DFT results

* Zn3Cd2Rh in No. 123: HISS computed band gap 0.0 eV
* ordered SrGa1.5Al2.5 in No. 115: HSE computed band gap 0.0 eV
* Ti4PbO9 in No. 5: DD-PBE0 computed band gap 4.7 eV
* Ca3S2Se in No. 71: evGW0@r2SCAN computed band gap 4.2 eV
* Ba2RuInO6 in Fm-3m, +1.5% biaxial strain in the (111) plane: HSE (remark: not the ground state) computed band gap 2.4 eV
* Ti4Pt in R-3m, on the lattice of V4Pt: HSE computed band gap 0.0 eV
* skippenite (Bi2Se2Te) in No. 166, biaxially strained by +0.75% in the (0001) plane: SCAN+rVV10 computed band gap 0.6 eV; vs experimental value: unstrained Bi2Se2Te (alloy, R-3m): band gap 0.25 eV (ARPES at 10-80 K)
* SrAuSi3 in I4mm: HISS+SOC computed band gap 0.0 eV; vs experimental value: band gap 0 eV (BaNiSn3 type, a metal, no gap)
* MgSiP2 in No. 33: sX-LDA computed band gap 2.1 eV; vs experimental value: MgSiP2 (chalcopyrite, I-42d): band gap 2.34 eV (UV-vis-NIR transmittance)
* YNiAs in P63/mmc: WC computed band gap 0.0 eV
* NbBiBa2O6 in No. 12, +1.6% [001] uniaxial strain, lateral dimensions fixed: r²SCAN computed band gap 2.4 eV; vs experimental value: NbBiBa2O6 (double perovskite, R-3): band gap 2.8 eV (film, 300 K, UV-vis-NIR absorption)
* S in No. 154, [1-100], [11-20] shear strain component = +2.4%: HSE06+D3 computed band gap 3.5 eV; vs experimental value: unstrained S (Fddd): band gap 2.65 eV (298 K)
* GeTiO4 in No. 20, at the lattice parameters of GeSiO4: GGA-PBEsol computed band gap 3.8 eV
* ZnSi3 in P-6m2: DFT-LDA computed band gap 0.0 eV
* ZnSbAs2 in No. 8: HSE computed band gap 0.0 eV
* ZnRu3 in No. 123, at the lattice parameters of Co3Zn: HSE computed band gap 0.0 eV